DFT results

Sr$_2$La$_2$O$_5$ [Cmce], hafnium substitutional on lanthanum, 1 out of 8
functional: DFT (r2SCAN)
calculated largest spacing between adjacent energy levels near the Fermi level: 2.806 eV
calculated HOMO-LUMO gap: 0.851 eV

BiO2 [P-1], Ru substituting for Bi (6-fold site), 1 in 12
functional: DFT (PBEsol)
net spin magnetization integrated over the cell: 3 μ_B
largest local spin magnetic moment μ$_{spin}$: 1.426 μ_B

Pd$_3$Ag [Cmmm], neutral nitrogen in an interstitial position, cell size N$_{atoms}$ = 32
functional: hybrid DFT (HSE06)
mean density of states in a window of roughly ±0.4 eV centred on E$_F$: 0.624 states/eV per atom

Ba$_2$PdPH(100) surface [P2$_1$/m], thickness t = 13.0 Å
functional: hybrid DFT (HSE06)
calculated energy band gap: 0.7 eV

InGaPAs [P$\bar{4}$m2], germanium substitutional on phosphorus (next to 4 In), 1 out of 8
functional: DFT (r2SCAN)
calculated largest spacing between adjacent energy levels near the Fermi level: 0.585 eV
calculated HOMO-LUMO gap: 0.000 eV

CoC$_4$N$_6$ [Pnnm]
functional: DFT (PBEsol)
largest local spin magnetic moment μ$_{spin}$: 0.833 μ_B
measured: ordered moment 2.67 μB (for Co, neutron powder diffraction)

stannite-type Cu$_2$ZnSnS$_4$, manganese substitutional on copper, 12.5% Mn doping
functional: DFT (r2SCAN)
cell parameter a: 5.450 Å
length of lattice vector c: 10.90 Å
mean distance between the dopant and its 4 nearest neighbours: 2.397 Å
change in average atomic volume: 2.205 %

Sr$_2$Cu$_2$ZnO$_2$Se$_2$ [I4/mmm]
functional: r2SCAN+D3(BJ)-ATM
cell volume per atom: 17 Å3/atom

Sc$_2$Mo$_2$C$_3$(001) surface [C2/m], thickness t = 5.2 Å
functional: DFT (PBEsol)
mean density of states in a window of roughly ±0.2 eV centred on E$_F$: 0.701 states/eV per atom

La$_5$Ru$_2$Au [Fmmm], neutral ruthenium vacancy, cell size N$_{atoms}$ = 32
functional: DFT (r2SCAN)
mean density of states in a window of roughly ±0.4 eV centred on E$_F$: 0.970 states/eV per atom

Ni2P2O7 [C2/m], neutral O vacancy (site 2 of 3), 33-atom cell
functional: hybrid DFT (HSE06)
remark: not the ground state
calculated largest spacing between adjacent energy levels near the Fermi level: 3.418 eV
calculated HOMO-LUMO gap: 3.418 eV
net spin magnetization integrated over the cell: 12 μ_B
largest local spin magnetic moment μ$_{spin}$: 1.788 μ_B

D03 Ta$_3$W(110) surface [Fm$\bar{3}$m], thickness t = 9.2 Å
functional: DFT (r2SCAN)
avg. NN distance r$_{NN}$: 2.738 Å
distance between the top and bottom atomic planes of the slab: 6.884 Å
shortest interatomic distance: 2.699 Å

In$_8$As$_7$Sb [R3], selenium substitutional on arsenic (site 2 of 3), 1 out of 14
functional: DFT (r2SCAN)
substitution energy E$_{sub}$: -0.2 eV

BaAgCuAs$_2$ [P4/nmm]
functional: hybrid DFT (HSE06)
calculated energy band gap: 0.0 eV

Hf$_2$MnCo$_3$ [P6$_3$/mmc]
functional: PBEsol+DMFT
remark: not the ground state
maximum long-time d-shell magnetic moment in the paramagnetic phase: 1.814 μ_B
max. d-shell μ$_{inst}$: 2.623 μ_B

YPd$_6$Ga$_4$ [P$\bar{6}$m2], zinc substitutional on gallium (9-fold site), 1 out of 12
functional: PET-OMat-S (machine-learned potential)
substitution energy E$_{sub}$: 0.5 eV

InS [Pnnm], Pb substituting for In, 1 in 16
functional: rev-vdW-DF2
remark: doubtful: it includes the strain energy of another functional's geometry
substitution energy E$_{sub}$: 0.7 eV

MnAl$_2$Ge, film with its surfaces parallel to the (001) planes, ≈8-Å-thick layer, indices in the ordered crystal's lattice basis
functional: BEEF-vdW
magnetic moment: 0.1 μB/atom

V$_5$MoSi$_2$ [P$\bar{4}$m2], iron substitutional on vanadium (site 1 of 2), 1 out of 20
functional: SevenNet-l3i5 (machine-learned potential)
substitution energy E$_{sub}$: -0.1 eV

Ti4Nb3Pd [Pmmm], neutral Pd vacancy, 32-atom cell, from the pure elements
functional: DFT (r2SCAN)
formation energy: 3.2 eV

Hg$_2$TeBr$_3$ [P2$_1$/c], neutral mercury vacancy (4-fold site), pure-element reservoirs, 24-atom supercell
functional: PBEsol+D3(BJ)
remark: doubtful: it includes the strain energy of another functional's geometry
formation energy: 2.0 eV

LaAuIn [Pnma]
functional: PET-OMAD-S (machine-learned potential)
incompressibility: 75 GPa

Ti$_4$AuC$_2$As(11$\bar{2}$0) surface [P$\bar{6}$m2], thickness t = 6.2 Å
functional: DFT (PBEsol)
mean density of states in a window of roughly ±0.2 eV centred on E$_F$: 0.653 states/eV per atom

K$_2$LiSb [Cmcm]
functional: HISS
calculated largest spacing between adjacent energy levels near the Fermi level: 1.590 eV
calculated HOMO-LUMO gap: 1.590 eV